Simulation summary

A neutral Sb vacancy in tetragonal ordered Ga0.25Al0.75As0.5Sb0.5 (P-4m2, #115) (32 atoms per supercell) was studied in DFT (PBEsol) (remark: doubtful), where its total magnetic moment per cell equals 0.282 μB and its highest spin moment of any atom equals 0.040 μB.
Within r2SCAN+SOC, monoclinic ordered SnS0.75Se0.25Te (Cm, #8) is found to have an electronic density of states near the Fermi level (within about 0.4 eV) of 0.268 states/eV per atom.
tetragonal Nb4O5 (P42/nmc, #137) was studied in rev-vdW-DF2, where its electronic density of states near the Fermi level (within about 0.4 eV) equals 0.318 states/eV per atom.
Within DFT (LDA), hexagonal MgV4AlC2 (P-6m2, #187) is found to have an electronic density of states near the Fermi level (within about 0.2 eV) of 0.596 states/eV per atom.
The (010) facet of monoclinic Cu2SbTe3 (Cc, #9) (slab thickness = 14.7 Å) was studied in DFT (PBEsol), where its computed energy band gap equals 0.00 eV.
The (100) facet of monoclinic RhAg2F8 (C2/m, #12) (slab thickness = 9.6 Å) was studied in r2SCAN-L (remark: doubtful), where its work function Φ equals 7.18 eV.
Within DFT (LDA), orthorhombic YScGa (Pnma, #62) is found to have a computed energy band gap of 0.00 eV.
A (010) film of ScHf5C6 (about 10 Å thick ({110} on the underlying cubic axes), with Zr for the outermost Hf) was studied in DFT (r2SCAN), where its electronic density of states near the Fermi level (within about 0.2 eV) equals 0.321 states/eV per atom.
Within DFT (PBEsol), Ti substituting for Sc in Ca2ScPd3As4 (P-4m2) (1 in 4) is found to have an electronic density of states near the Fermi level (within about 0.4 eV) of 0.365 states/eV per atom.
orthorhombic ordered ZrS0.5Se1.5 (Pmn21, #31) was studied in mBEEF (remark: doubtful), where its average electron effective mass equals 0.67 m_e.
Within DFT (r2SCAN), the (10-11) facet of trigonal SrCu2Se2 (P-3m1, #164) (slab thickness = 9.5 Å) is found to have a specific surface energy of 0.25 J/m^2.
Within hybrid DFT (HSE06), the (11-20) surface of BaCu (R-3m) (8.7 Å film) is found to have a work function Φ of 2.47 eV. Experiment gives BaCu (P63/mmc) a work function of 2.5 eV.
Within SCAN+rVV10, a Sb dopant on a Ge site in tetragonal Pt2Ge (I4/mmm, #139) (substituted fraction x = 1/8) (remark: doubtful: it includes the strain energy of another functional's geometry) is found to have a substitution energy E_sub of 0.77 eV.
A Br dopant on a S site (site 1 of 3) in triclinic HfSn3S4Se4 (P1, #1) (substituted fraction x = 1/12) was studied in r2SCAN+D3(BJ), where its substitution energy E_sub equals -0.46 eV.
B1 hafnium nitride was studied in DFT (PBEsol), where its VRH Poisson's ratio equals 0.256, its speed of sound (longitudinal, polycrystalline) equals 6.017 km/s, its polycrystalline shear wave velocity equals 3.445 km/s and its Debye temperature (elastic) equals 506.3 K. Measurements on it find a Poisson's ratio of 0.25 (cubic) and a Debye temperature of 421 K (B1, calorimetric, computed per mole of metal atoms only, low-temperature specific heat).
A neutral Sc vacancy in cubic Sc2IrCu (Fm-3m, #225) (32 atoms per supercell) was studied in hybrid DFT (HSE06), where its electronic density of states near the Fermi level (within about 0.4 eV) equals 0.473 states/eV per atom.
Within PET-OMat-S+D3(BJ) (machine-learned potential), a neutral As vacancy in tetragonal SrBe2PAs (I4mm, #107) (25-atom cell, chemical potentials of the pure elements) is found to have a formation energy E_f of 2.73 eV.
monoclinic Al2YBiO6 (Cm, #8) was studied in MS1, where its orientationally averaged effective hole mass (harmonic average) equals 1.532 m_e.
rhombohedral Sr4S3 (R-3m, #166) was studied in DFT (PBEsol), where its C33 equals 70.36 GPa, its C44 equals 15.35 GPa, its VRH Poisson's ratio equals 0.280, its speed of sound (longitudinal, polycrystalline) equals 4.311 km/s, its polycrystalline shear wave velocity equals 2.382 km/s and its Debye temperature (elastic) equals 253.2 K.
Within BLYP, a Ti dopant on an Y site (next to 3 Ca, 12 Mg and 1 Y) in trigonal CaMg8Y3 (P3m1, #156) (substituted fraction x = 1/9) (remark: doubtful) is found to have a total magnetic moment per cell of 2.462 μB.
monoclinic In6SnP4As2Sb (C2, #5) (near pair) was studied in DFT (r2SCAN), where its a equals 6.101 Å, its lattice parameter b equals 42.40 Å, its length of lattice vector c equals 6.125 Å and its shortest Sn–Sn distance equals 4.242 Å.
A neutral Te vacancy in hexagonal ordered NbSe1.5Te0.5 (P-6m2, #187) (36-atom cell, chemical potentials of the pure elements) was studied in r2SCAN+D3(BJ), where its formation energy E_f equals 0.96 eV.
Within MS-B86bl, a sheet of HfSnSe4 (P21/m) (1 layer) is found to have an electron affinity of 4.97 eV.
Within AM05, the (110) facet of cubic Sc2PdAg (Fm-3m, #225) (slab thickness = 7.0 Å) is found to have an electronic density of states near the Fermi level (within about 0.2 eV) of 0.943 states/eV per atom.